crystal	space group	case	functional	remark	result	measured
rhombohedral Al2PSb	R3m	(0001)-plane biaxial strain: -1.6%	PET-MAD-S 1.6 (machine-learned potential)	-	mean atomic volume 24 Å3/atom	-
YAl7N8	P3m1	-	PBE	-	theoretical band gap 2.6 eV	-
Heusler FeCo2Ge	Fm-3m	at 10 GPa	PBE	-	mean atomic volume 11 Å3/atom	-
tetragonal Ti2SrBaO6	I4mm	under uniaxial strain of +1% in the [100] direction	rigid-ion Morse (force field)	doubtful	E_strained − E_unstrained 0.934 meV atom⁻¹; stress along the uniaxial loading direction (positive for tension) 2.373 GPa	-
cubic GaAs	-	under uniaxial strain of +2% in the [110] direction	SevenNet-0 (machine-learned potential)	-	lowest optical phonon frequency at Γ (imaginary shown as negative) 213.6 1/cm	-
orthorhombic Ga2CdAs2	Cmmm	-	PBE+D3(BJ)	-	mean atomic volume 20 Å3/atom	-
trigonal SnSi4C	P3m1	(0001)-plane biaxial strain: +1.6%	r2SCAN	-	mean atomic volume 19 Å3/atom	-
orthorhombic Co2Fe3	Fmmm	(001)-plane biaxial strain: +0.75%	EAM (force field)	-	E_strained − E_unstrained 1.371 meV atom⁻¹; mean in-plane stress σ∥ (positive = tensile) 2.511 GPa	-
cubic Ni6PtMn	Fm-3m	under uniaxial strain of -0.75% in the [001] direction	PBEsol	-	mean atomic volume 11 Å3/atom	-
hexagonal VMoP2Cl2	P-6m2	-	rev-vdW-DF2	-	mean atomic volume 17 Å3/atom	-
Sc5InN6	C2/m	+2% biaxial strain in the (001) plane	PBEsol	-	longest center-to-vertex distance in the Sc coordination polyhedron 2.312 Å; strain perpendicular to the (001) plane -1.210 %	-
monoclinic ZnFe6Si	P2/m	under uniaxial strain of -0.8% in the [100] direction	PBE	-	net spin moment 1.7 μB per atom	-
tausonite (TiSrO3)	-	-	HSEsol	-	theoretical direct gap Eg,dir 3.502 eV	smallest direct gap = 3.75 eV (cubic perovskite, Γ-Γ)
orthorhombic FeSeS	Pmn2_1	-	PBEsol	-	lowest optical phonon frequency at Γ (imaginary shown as negative) 164.2 1/cm	-
tetragonal Ni3Pd3CoMn	P-4m2	(001)-plane biaxial strain: -2%	PBE	-	net spin moment 1.1 μB per atom	-
face-centered cubic Rh	-	under an applied pressure of 3 GPa	GFN1-xTB (tight binding)	-	mean atomic volume 14 Å3/atom	Rh (Fm-3m) at ambient pressure: volume = 13.75 Å³/atom (diffraction)
W3S4Se2	-	free-standing 2D crystal	PBE	doubtful	electron affinity (EA) 3.3 eV	-
cubic Ni	Fm-3m	+1.6% uniaxial deformation along [001], cell otherwise fixed	RPBE	-	near-Fermi-level density of states (DOS, window half-width ≈ 0.2 eV) 1.695 states/eV per atom; avg. Fermi velocity vF 2.759 10⁵ m/s; degree of spin polarisation around EF -80.46 %; largest local magnetic moment (spin contribution) 0.651 μ_B	unstrained Ni (Fm-3m): ordered moment = 0.6 μB (for Ni, reduced to saturation at 0 K)
trigonal Ti4HfSe10	P-3m1	(0001)-plane biaxial strain: -0.8%	PBE+D3(BJ)	doubtful: the average over energy may be far from the value at the Fermi level itself, and can even change the other way	near-Fermi-level density of states (DOS, window half-width ≈ 0.4 eV) 0.299 states/eV per atom	-
GeBiTe2	R-3m	P2/m order with 50% unlike pairs	PBE	-	theoretical band gap 0.0 eV	-
HgPbSe2	-	free-standing 2D crystal	HSE03	doubtful	electron affinity (EA) 5.4 eV	-
orthorhombic Ni2Pd3CoFe2	Pmmm	(100)-plane biaxial strain: -1.5%	LDA	-	longest center-to-vertex distance in the Pd coordination polyhedron 2.620 Å; strain perpendicular to the (100) plane 1.854 %	-
monoclinic ScGa3O6	Cm	-	PBEsol	-	formation energy per atom -2.3 eV per atom	-
monoclinic Al8Cu3Pt	C2	-	PBEsol	-	theoretical band gap 0.0 eV	-